Simulation summary

r2SCAN+rVV10 gives Sr3Zr4Zn10 (space group P-6m2) a mean specific surface energy of the Wulff polyhedron of 0.78 J/m^2, a Wulff area fraction of the main facet family of 62 %, a flatness of the equilibrium crystal shape of 3.02, an equilibrium crystal shape (ECS) elongation of 1, a sphericity of the equilibrium crystal shape of 0.74 and an E_form (5 nm NP) of -0.128 eV per atom.
r2SCAN gives orthorhombic MgBa2Te3 (102) (space group Pnma, No. 62) a surface formation energy of 0.48 J/m^2.
PBEsol gives Pb3HgRu4O14 (space group R-3m) a bulk modulus K of 171 GPa.
r2SCAN gives tetragonal Au2ReTa4 (space group I4/mmm, No. 139) a D_calc of 18.01 g/cm^3, a cohesive energy of 6.81 eV per atom and a density of states at the Fermi level of 0.465 per eV per atom.
r2SCAN predicts that hexagonal WNa6N4 (space group P63mc, No. 186) has a bulk modulus K of 54 GPa.
r2SCAN predicts that orthorhombic Hg2Pd9Ca (space group Fmmm, No. 69) has a magnetic moment per atom of 0.00 Bohr magnetons per atom.
r2SCAN+rVV10 gives monoclinic MgCu2SiTe3S (space group Cm, No. 8) a D_calc of 4.97 g/cm^3, an energy relative to competing phases of 88 meV/atom and a cohesive energy of 3.59 eV per atom.
r2SCAN gives La3SnC (space group Pm-3m) a formation energy of -0.62 eV per atom.
r2SCAN+rVV10 predicts that orthorhombic BiSb3S6 (space group Pmc21, No. 26) has a rigidity modulus of 18 GPa and a Young's modulus E of 46 GPa.
r2SCAN+rVV10 gives the (10-11) surface of LaCu3S3 (space group R-3) a surface formation energy of 0.66 J/m^2.
r2SCAN+rVV10 gives tetragonal SnO (001) (space group P4/ncc, No. 130) a semilocal ionisation potential IP = E_vac − EV of 4.30 eV and an electron affinity (semilocal DFT) of 3.29 eV. As measured, SnO (P4/nmm) has an ionisation energy of 4.65 eV (film, p-type, measured in air, photoelectron spectroscopy in air) and an electron affinity of 3.8 eV (printed film about 4 nm thick, UPS).
r2SCAN+rVV10 predicts that dimorphite (As4S3) has an atomic volume of 26.1 Å³ per atom. When it is measured, the volume is 26.28 Å³/atom (diffraction).
LDA predicts that monoclinic Hf5Y4N10 (space group P2/m, No. 10) has a bulk modulus K of 208 GPa.
r2SCAN gives trigonal Ta4Sn5O15 (space group P-3m1, No. 164) a magnetic moment per atom of 0.00 Bohr magnetons per atom.
r2SCAN+rVV10 predicts that monoclinic SnMgNa2S4 (111) (space group P2/m, No. 10) has a surface formation energy of 0.44 J/m^2.
r2SCAN predicts that tetragonal In2Ba3O5Cl2 (space group I4/mmm, No. 139) has a D_calc of 5.79 g/cm^3, an energy relative to competing phases of -4 meV/atom and a cohesive energy of 4.81 eV per atom.